Calculated properties

## cubic Ni<sub>2</sub>CoGa (Fm-3m, #225)
DFT (r2SCAN) results
net moment: 0.00 μB per atom

## tetragonal ThNCl (P4/nmm, #129)
HSE06+D3 results
calculated band gap: 3.49 eV
expt.: band gap 3.79 eV (UV-vis diffuse reflectance)

## trigonal In<sub>3</sub>SbSeS<sub>2</sub> (P3m1, #156)
r²SCAN+rVV10 results
calculated band gap: 0.00 eV

## Sr2Cu2MnO2Se2 (I4/mmm)
DFT (r2SCAN) results
density: 5.90 g/cm³
energy above competing phases: 100 meV/atom
cohesive energy: 4.49 eV/atom

## orthorhombic Mn<sub>3</sub>Co<sub>5</sub>NiGe<sub>3</sub> (Imm2, #44)
DFT (r2SCAN) results
net moment: 1.33 μB per atom

## hexagonal ZrRuAs (P-62m, #189)
DFT (r2SCAN) results
net moment: 0.00 μB per atom

## hexagonal Rb<sub>5</sub>AgSe<sub>3</sub> (P6<sub>3</sub>/mmc, #194)
DFT (r2SCAN) results
net moment: 0.00 μB per atom

## tetragonal SrRuSi<sub>3</sub> (I4mm, #107)
DFT (PBE) results
net moment: 0.00 μB per atom

## monoclinic ScAl<sub>2</sub>SbTe<sub>6</sub> (Pm, #6)
hybrid DFT (HSE06) results
calculated band gap: 1.00 eV

## tetragonal MgMn<sub>4</sub>BeAs<sub>4</sub> (I-42m, #121)
DFT (r2SCAN) results
net moment: 0.00 μB per atom

## tetragonal BeB<sub>2</sub>S<sub>4</sub> (I-42m, #121)
DFT (r2SCAN) results
net moment: 0.00 μB per atom

## Np2Ir2Si (I4/mmm)
DFT (r2SCAN) results
net moment: 0.00 μB per atom

## IrTe6Br3 (R-3c)
DFT (PBE) results
net moment: 0.00 μB per atom

## monoclinic SrPbP<sub>2</sub>Se<sub>6</sub> (P2<sub>1</sub>, #4)
r²SCAN+rVV10 results
density: 5.23 g/cm³
cohesive energy: 3.61 eV/atom

## cubic ordered ScIn<sub>0.5</sub>Ga<sub>0.5</sub> (Fm-3m, #225)
the RPA on formation and cohesion (on PBEsol's orbitals) results
cohesive energy by the RPA: 3.56 eV per atom

## CuPt-ordered InSb<sub>0.5</sub>As<sub>0.5</sub> (R3m, #160)
DFT (r2SCAN) results
energy of formation: -0.29 eV per atom

## trigonal Hf<sub>3</sub>Os<sub>2</sub>Ir (P-3m1, #164)
DFT (r2SCAN) results
net moment: 0.10 μB per atom

## hexagonal MnB<sub>3</sub> (P-6m2, #187)
DFT (r2SCAN) results
calculated band gap: 0.00 eV

## trigonal LiBe<sub>2</sub>AlO<sub>4</sub> (P-3m1, #164)
DFT (r2SCAN) results
bulk modulus: 182 GPa

## monoclinic PdIF (Pc, #7)
r²SCAN+rVV10 results
volume: 21.4 Å³ per atom

## CrVO3 (R32)
r²SCAN+U results
largest atomic moment: 2.38 μB
magnetisation: 0.00 T
lead of parallel spins over the best other order: -34 meV per magnetic atom

## orthorhombic Rb<sub>2</sub>NaLaSb<sub>2</sub> (Ibam, #72)
DFT (r2SCAN) results
energy of formation: -0.85 eV per atom

## monoclinic KFeS<sub>2</sub> (P2<sub>1</sub>/c, #14)
DFT (r2SCAN) results
energy of formation: -1.02 eV per atom

## tetragonal Cu<sub>4</sub>NbS<sub>4</sub>Cl (I-4, #82)
r²SCAN+rVV10 results
calculated band gap: 1.44 eV

## cubic Na<sub>2</sub>LiAlH<sub>6</sub> (Fm-3m, #225)
DD-RSH-CAM results
calculated band gap: 5.22 eV

## orthorhombic HfNiP (Pnma, #62)
DFT (r2SCAN) results
density: 10.84 g/cm³
cohesive energy: 5.91 eV/atom
states at Fermi level: 0.44 per eV per atom

## triclinic CuBe<sub>3</sub>GaTe<sub>5</sub> (P1, #1)
DFT (r2SCAN) results
energy of formation: -0.40 eV per atom

## tetragonal Ta<sub>5</sub>GeB<sub>2</sub> (I4/mcm, #140)
DFT (r2SCAN) results
energy of formation: -0.66 eV per atom

## cubic Li<sub>4</sub>Co<sub>3</sub>O<sub>8</sub> (P4<sub>1</sub>32, #213)
r²SCAN+U results
energy of formation: -1.52 eV per atom

## K2MnVCl6 (R-3)
r²SCAN+U results
energy of formation: -1.87 eV per atom

## monoclinic ZrTeO<sub>4</sub> (P2/c, #13)
DFT (r2SCAN) results
net moment: 0.00 μB per atom

## trigonal RhTeI (P3m1, #156)
r²SCAN+rVV10 results
net moment: 0.00 μB per atom